Calculated properties

SCAN run on Al5AsSb4 (R3m, rhombohedral) (remark: doubtful: it includes the strain energy of another functional's geometry) finished: ΔEf = -0.26 eV/atom
HSE06 run on CoSc2 (I4/mcm, tetragonal) finished: ΔEf = -0.06 eV/atom; vs observed: formation enthalpy = -80.09 kJ/mol (powder, direct synthesis calorimetry)
HSE06 run on Al2CuSe4 (I-42m, tetragonal) finished: ΔEf = -0.72 eV/atom
PBEsol run on Ca2HgO6Zn3 (P3m1, trigonal) finished: ΔEf = -1.64 eV/atom